Computed values

Q: What does r²SCAN+SOC give for BiSc₂S (space group C2/m)?
A: The computed band gap is 0.00 eV.

Task: estimate the PBEsol result for ZnCdS₂ (space group P3m1) ((0001) biaxial strain, ε = +1%).
Answer: lowest optical phonon at the zone centre (negative if imaginary) 52.77 cm⁻¹, mean electronic relative permittivity 6.215 and long-wavelength refractive index (mean over directions) 2.493

Q: What does PBEsol+D3 give for Li₆Cl₂IBr₃ (space group P1)?
A: The mean electron effective mass is 0.40 electron masses.

Task: estimate the LDA result for NbRh (space group Pm-3m) (on the lattice of MnRh) (remark: without LO-TO splitting).
Answer: highest zone-center phonon frequency 182 cm⁻¹

Q: What does TM give for V₅Si (space group R3̄m) (cell parameters taken from Ti₅Si) (remark: doubtful: a control may not isolate what it is meant to, or may not be quite as described)?
A: The density of states within about 0.2 eV of the Fermi level is 1.397 states/eV per atom.

Q: What does PET-MAD-S 1.6 (machine-learned potential) give for PdRb₂F₂Br₂ (space group Pmm2)?
A: The shear modulus (Hill average) is 8.84 GPa, the Young's modulus (Hill average) is 22.93 GPa, the Poisson's ratio (Hill average) is 0.297, the longitudinal speed of sound in a polycrystal is 2.718 km/s, the transverse speed of sound in a polycrystal is 1.462 km/s and the elastic Debye temperature is 161.5 K.

Q: What does HISS+SOC give for Ga₂InTe₂Se (space group Cm) ((001) biaxial strain, ε = +3%)?
A: The computed smallest direct gap is 1.827 eV.

Q: What does PBEsol give for AuAg₂MnS₄ (space group I4̄2m) ((001) biaxial strain, ε = +1%)?
A: The volume is 20.5 Å³ per atom.

Task: estimate the HSE06 result for NiLaC₂ (space group Amm2).
Answer: density of states within about 0.2 eV of the Fermi level 0.320 states/eV per atom and mean Fermi velocity 4.297 10⁵ m/s

Task: estimate the PBEsol result for GeSi3O8 (space group Pmmm) (remark: without LO-TO splitting).
Answer: highest zone-center phonon frequency 912 cm⁻¹

Q: What does LDA give for Si3Ni2 (space group I4/mmm)?
A: The density of states within about 0.2 eV of the Fermi level is 0.401 states/eV per atom.

Task: estimate the r²SCAN result for MgCaSrPSb (space group Cmc2₁).
Answer: hole mass (harmonic mean over directions) 0.492 m_e

Task: estimate the r²SCAN+D3(BJ) result for LiH2N (space group P-421m).
Answer: volume 7.2 Å³ per atom
Measurements on LiH2N (I-4) find a volume of 8.15 Å³/atom (diffraction).

Task: estimate the PBEsol result for AlInCu₂Pd₂Ti₂ (space group P4̄m2).
Answer: lowest optical phonon at the zone centre (negative if imaginary) 49.76 cm⁻¹, resistivity from phonons at 300 K (in the basal plane) 41.62 μΩ cm, resistivity from phonons at 300 K (along c) 50.90 μΩ cm, electron-phonon coupling constant λ 0.307 and electrons' mean free path at 300 K 4.589 nm

Q: What does HSE06 give for Al₃PAsSb (space group Cm)?
A: The computed smallest direct gap is 1.493 eV.

Task: estimate the r²SCAN+D4 result for CdSiN₂ (space group I4̄2d) (at a pressure of 8 GPa).
Answer: volume 11.3 Å³ per atom

Task: estimate the r²SCAN result for Si5C4Ge (space group I-4).
Answer: formation energy -0.02 eV per atom

Q: What does PBEsol give for BiZn₃Ca₃Sb₂H₃ (space group R3)?
A: The lowest optical phonon at the zone centre (negative if imaginary) is 59.44 cm⁻¹, the mean electronic relative permittivity is 13.41 and the long-wavelength refractive index (mean over directions) is 3.662.

Task: estimate the PBEsol result for Hg₃La₂Sr (space group P4/mmm).
Answer: lowest optical phonon at the zone centre (negative if imaginary) 40.53 cm⁻¹

Q: What does PBEsol give for Mn₂TaZr (space group Cmmm) (remark: doubtful: it relaxed to a cell whose proportions differ from the given one's by over 8%)?
A: The net magnetic moment is 0.10 μB per atom.

Q: What does PBEsol give for RuWTa (space group Amm2)?
A: The density of states within about 0.2 eV of the Fermi level is 0.821 states/eV per atom, the shear modulus (Hill average) is 112.4 GPa, the Young's modulus (Hill average) is 296.9 GPa, the Drude plasma energy (mean over directions) is 4.322 eV, the resistivity times mean free path, ρλ (mean over directions) is 9.811 10⁻¹⁶ Ω m² and the Poisson's ratio (Hill average) is 0.321.

Q: What does r²SCAN+D4 give for MgZn3S3Te (space group Pmn21)?
A: The static dielectric constant is 8.5.

Task: estimate the PBEsol result for InGa6As5Sb2 (space group Imm2) (+1% biaxial strain in the (001) plane) (remark: without LO-TO splitting).
Answer: highest zone-center phonon frequency 254 cm⁻¹

Q: What does LDA give for Ti2PtLiIn2 (space group P-6m2) (on the lattice of Ti2PtPdIn2)?
A: The density of states within about 0.2 eV of the Fermi level is 0.786 states/eV per atom.